DFT results

formula; space group; system; theory; remark; result; measured
Lu10CuAu; I4/mmm; +1.2% uniaxial strain along [001]; PBEsol; without LO-TO splitting; highest zone-center phonon 119 cm-1; -
InGa2NAs2; Cm; -; HSE06; doubtful: it includes the strain energy of another functional's geometry; formation energy -0.19 eV/atom; -
Ag3In3Te5Se; Cm; -; HSE06; -; "density of states within about 0.4 eV of the Fermi level 0.290 states/eV per atom; energy of mixing from AgInSe2 and AgInTe2 in the R-3m structure 5.794 meV/atom"; -
MgHg2ZnSe4; R3m; +0.8% uniaxial strain along [0001]; HSE06; -; theoretical band gap 0.92 eV; -
InAlSe3; R32; -; N12-SX; -; theoretical band gap 0.99 eV; -
CsBa2TlI6; R3; -; PBEsol; -; volume 52.4 Å³/atom; -
InGeGaTe3; Fmm2; -; r2SCAN; -; density of states within about 0.4 eV of the Fermi level 0.332 states/eV per atom; -
Y3Ru2Au; P4/mmm; -; r2SCAN-L; doubtful; density of states within about 0.2 eV of the Fermi level 0.524 states/eV per atom; -
Y2IrAgC; P4/mmm; -; PBEsol; -; bulk modulus 126 GPa; -
SrMg3Pd2; P6/mmm; -; r2SCAN; -; "density of states within about 0.2 eV of the Fermi level 0.408 states/eV per atom; Drude plasma energy (mean over directions) 5.687 eV; Drude plasma energy (in the basal plane) 4.858 eV; Drude plasma energy (along c) 7.060 eV; resistivity times mean free path, ρλ (mean over directions) 12.83 10⁻¹⁶ Ω m²; resistivity times mean free path, ρλ (in the basal plane) 16.12 10⁻¹⁶ Ω m²"; -
CeCuGe; P63/mmc; -1.6% biaxial strain in the (0001) plane; PBEsol; -; volume 19.5 Å³/atom; unstrained CeCuGe (P63/mmc): volume 21.15 Å³/atom (diffraction)
GdLuCo2Si2; Imma; -; r2SCAN; -; bulk modulus 102 GPa; -